Calculated properties

Hf1 O4 Zr1 (space group No. 14) was studied in HSE06@PBE, where its calculated E<sub>g</sub> (direct) equals 5.755 eV.

Within PBE+D3(BJ), an isolated sheet of Hf1 S1 Se5 Sn2 (space group No. 8) (1 layer) is found to have a calculated E<sub>g</sub> (direct) of 0.845 eV.

The (111) surface of Cu2O (space group Pn-3m) (7.3 Å film) was studied in HSEsol, where its calculated E<sub>g</sub> (direct) equals 2.002 eV. Experimentally, bulk Cu2O (cuprite, Pn-3m) has a band gap of 2.2 eV.

Within HSE06+D3(BJ), Sb4S3Se3 (space group Pm) is found to have a calculated E<sub>g</sub> (direct) of 1.530 eV. In the lab, Sb4S3Se3 (alloy, Pnma) shows a band gap of 1.33 eV (nanostructure, optical absorption).